Q: What does r²SCAN give for SrB4O7 in Fmm2?
A: The calculated band gap is 6.77 eV.
Experiment gives SrB4O7 (orthorhombic Pmn21) an optical gap of 10.33 eV (optical absorption edge).

Task: estimate the GGA-PBE result for KMgSn in P4/nmm.
Answer: calculated band gap 0.00 eV

Task: estimate the r2SCAN+rVV10 result for InMgI4 in No. 16.
Answer: calculated band gap 2.30 eV

Task: estimate the GGA-PBE result for Au2KRb in No. 141.
Answer: calculated band gap 2.29 eV

Q: What does r²SCAN give for InBiCs2I6 in No. 87?
A: The calculated band gap is 0.76 eV.

Q: What does HSE give for lead chloride iodide in No. 62?
A: The calculated band gap is 3.54 eV.

Q: What does r²SCAN give for Li3KTe2 in No. 129?
A: The calculated band gap is 3.09 eV.

Task: estimate the HSE result for Al2Si2O7 in No. 2.
Answer: calculated band gap 7.02 eV

Task: estimate the HSE result for Au5S2Br in Imma.
Answer: calculated band gap 1.81 eV

Q: What does r²SCAN give for CoCs2O3 in No. 12?
A: The calculated band gap is 1.06 eV.

Q: What does r²SCAN give for Li4VO4F in I-4?
A: The calculated band gap is 4.58 eV.

Q: What does r2SCAN+rVV10 give for Pb3O4 in Pbam?
A: The calculated band gap is 1.26 eV.
Measurements on Pb3O4 (red lead, P42/mbc) find a band gap of 2.25 eV.

Q: What does DD-r2SCANH with spin-orbit coupling give for MoV2O8 in No. 1?
A: The calculated band gap is 4.77 eV.

Task: estimate the HSE result for NaAgPdF6 in P312.
Answer: calculated band gap 2.27 eV

Task: estimate the r²SCAN result for AlZr2 in No. 70.
Answer: calculated band gap 0.00 eV
In experiments on AlZr2 (phase not stated), the band gap is 0 eV (metallic, no gap).

Task: estimate the HSE result for Au3P3H4 in C2/c.
Answer: calculated band gap 2.94 eV

Task: estimate the evGW0 result for chalcopyrite-type zinc tin phosphide.
Answer: calculated band gap 1.80 eV
Measurements on ZnSnP2 (I-42d) find a band gap of 1.62 eV.

Task: estimate the PBE+U result for iron(II,III) oxide in No. 51.
Answer: calculated band gap 0.80 eV

Q: What does HSE give for MnNaF4 in No. 12?
A: The calculated band gap is 4.37 eV.

Q: What does r²SCAN give for Ba2LiNaF6 in No. 14?
A: The calculated band gap is 7.66 eV.

Task: estimate the r2SCAN+rVV10 result for indium antimonide in No. 164.
Answer: calculated band gap 0.00 eV
When InSb (ZnS type, F-43m) is measured, the band gap is 0.17 eV (298 K).

Task: estimate the DD-r2SCANH with spin-orbit coupling result for PdAg2Cl6 in No. 162.
Answer: calculated band gap 0.70 eV

Task: estimate the r2SCAN+rVV10 result for CsSnVSe4 in P-1.
Answer: calculated band gap 1.40 eV

Task: estimate the r²SCAN result for KSbO2 in No. 15.
Answer: calculated band gap 2.29 eV

Task: estimate the r2SCAN0 result for lithium calcium phosphate in No. 159.
Answer: calculated band gap 8.12 eV

Task: estimate the HSE result for monoclinic cesium tin chloride.
Answer: calculated band gap 3.61 eV
Experimentally, it has an optical gap of 3.33 eV (at room temperature, by UV-visible absorption spectroscopy, on a powder).

Task: estimate the HSE06 with spin-orbit coupling result for CaSrS2 in No. 166.
Answer: calculated band gap 3.35 eV

Q: What does HSE give for Li5ON in No. 187?
A: The calculated band gap is 2.42 eV.

Task: estimate the HSE result for AgLiO2 in No. 131.
Answer: calculated band gap 2.12 eV

Q: What does r²SCAN give for BeZr2B3 in No. 51 (ISPIN = 1)?
A: The calculated band gap is 0.00 eV.

Task: estimate the r2SCAN+U result for VAuF7 in No. 12.
Answer: calculated band gap 0.47 eV

Task: estimate the HSE result for ZnLi2B2O5 in No. 1.
Answer: calculated band gap 6.06 eV